First-principles data

1. ScSF (P4/nmm): rev-vdW-DF2 volume 13.7 Å³ per atom
2. hexagonal GaInO3: optB86b-vdW volume 11.8 Å³ per atom [measured: volume = 11.42 Å³/atom (diffraction)]
3. V2O (P-3m1): vdW-DF2 volume 11.2 Å³ per atom
4. CsCdInBr2Cl4 (C2): TM volume 34.7 Å³ per atom
5. ScIn2N3 (Imm2): GGA-PBEsol volume 15.1 Å³ per atom
6. ordered GaP0.25As0.75 (Pm, no. 6): r2SCAN meta-GGA volume 22.1 Å³ per atom
7. AuCu2Se4V (P-42m, no. 111): mBEEF volume 23.2 Å³ per atom
8. Al2O5Si (Cmcm, no. 63): r2SCAN+D3(BJ) volume 9.1 Å³ per atom [measured: Al2O5Si (P-1): volume = 9.19 Å³/atom (diffraction)]
9. Ba4GeS5 (I4), at 2 GPa: MACE-MPA-0 (machine-learned potential) volume 30.4 Å³ per atom
10. In2GaAlAs2P2 (Cm): r2SCAN meta-GGA volume 24.2 Å³ per atom
11. CdMg2Te4Zn (Pm, no. 6), -1.2% isotropic strain within the (001) plane: AM05 volume 32.9 Å³ per atom
12. AsIn4N2P (Pmm2, no. 25): DFT-LDA volume 20.0 Å³ per atom
13. CdMg6S7 (R3m, no. 160): r2SCAN+rVV10 volume 22.9 Å³ per atom
14. Cd7MgSSe7 (P3m1, no. 156): mBEEF volume 28.5 Å³ per atom
15. Zr2Si (I4/mcm): TM volume 19.1 Å³ per atom [measured: volume = 19.29 Å³/atom (diffraction)]
16. ordered In0.25Al0.75Se (P63mc, no. 186), under 3 GPa: HSE06+D3(BJ) volume 23.1 Å³ per atom
17. SSe (P1, no. 1), +3% isotropic strain within the (010) plane: PET-MAD-S 1.6+D3(BJ) (machine-learned potential) (remark: doubtful: it relaxed to a cell whose proportions differ from the given one's by over 8%) volume 27.2 Å³ per atom
18. Au5Sn (R32), +0.75% uniaxial strain along [0001]: GGA-PBEsol volume 17.9 Å³ per atom [measured: unstrained Au5Sn (R32): volume = 17.88 Å³/atom (diffraction)]
19. GeNbTi (I4/mmm, no. 139): PET-OMat-S (machine-learned potential) volume 17.3 Å³ per atom
20. CdHg2S6Zn3 (Pmm2, no. 25): r2SCAN meta-GGA volume 22.5 Å³ per atom
21. Cu2GaP4Sn (I-4, no. 82): r2SCAN meta-GGA volume 19.8 Å³ per atom
22. K2SnCl2I4 (C2/m): HSE06 hybrid DFT volume 39.4 Å³ per atom
23. Rn (P63/mmc), at 3 GPa: HSE06+D3 volume 49.2 Å³ per atom
24. CSe2 (Cmce, no. 64), under 1.5 GPa: DFT-LDA volume 21.9 Å³ per atom